Cu2MgSiSe4 (Pmn21): calculated and measured properties

Density. In the lab it is 4.676 g/cm³ (orthorhombic, single crystal, calculated from X-ray cell). Calculations give 4.55 g/cm³ with DFT (PBE), 4.76 g/cm³ with HSEsol, 4.68 g/cm³ with r²SCANh, 4.84 g/cm³ with HSE06+D3, 4.68 g/cm³ with r2SCAN meta-GGA, 4.74 g/cm³ with r²SCAN+rVV10, 4.752 g/cm³ with DFT (PBEsol) and 4.61 g/cm³ with HSE06 hybrid DFT.

Volume. Measurements give 21.98 Å³/atom (293 K, diffraction). Calculations give 22.59 Å³/atom with MACE-MPA-0 (machine-learned potential), 21.24 Å³/atom with HSE06+D3, 21.64 Å³/atom with DFT (PBEsol), 21.27 Å³/atom with DFT-LDA, 22.5 Å³/atom with PET-OMat-S (machine-learned potential), 22.3 Å³/atom with HSE06 hybrid DFT, 21.67 Å³/atom with r²SCAN+D3(BJ)-ATM, 21.76 Å³/atom with vdW-DF3-opt1, 21.69 Å³/atom with r²SCAN+rVV10, 21.96 Å³/atom with r²SCANh, 21.97 Å³/atom with r2SCAN meta-GGA, 22.59 Å³/atom with DFT (PBE), 22.53 Å³/atom with CHGNet 0.3.0 (machine-learned potential) and 22.01 Å³/atom with PET-MAD-S 1.6 (machine-learned potential).